Simulation summary

LDA gives Hg₂SiO₄ (space group No. 70) a calculated lowest direct band-gap energy E_dir of 1.331 eV. When AlNi (Pm-3m) is measured, the work function is 4.8 eV (single crystal, (110) face). PBEsol predicts that AlNi(110) (space group No. 198) (9.8-Å-thick slab) has a workfunction of 4.40 eV. r²SCAN predicts that neutral V_Ge (site 2 of 2) in ordered TiPtGe₀.₇₅Si₀.₂₅ (space group No. 38) (24-atom supercell, referenced to the pure elements) (remark: doubtful: it includes the strain energy of another functional's geometry) has an energy of formation of 3.91 eV. PBE gives neutral V_Cu in delafossite CuLaO₂ (32-atom supercell) a net μ_spin per cell of 1 μB and a largest atomic spin magnetic moment of 0.133 μB. LDA gives neutral V_Si in C54 TiSi₂ (space group No. 70) (36-atom supercell, Si-rich conditions) (remark: doubtful: it includes the strain energy of another functional's geometry) an energy of formation of 2.98 eV. PBEsol+D3 gives ZnMgNF(112̄0) (space group No. 187) (3.5-Å-thick slab) a CBM depth below vacuum of 2.80 eV. PBE+rVV10L gives the (100) surface of RuNiGe2 (space group P21) (14.3 Å film) (remark: doubtful: it includes the strain energy of another functional's geometry) a γ_surf of 1.73 J m-2. HSE06@PBE predicts that neutral Seᵢ in Zn₂Cd₄S₃Se₃ (space group No. 156) (36-atom supercell) has a calculated largest Eg near the Fermi energy of 1.114 eV and a calculated energy of the lowest unoccupied state relative to the highest occupied state of 1.114 eV.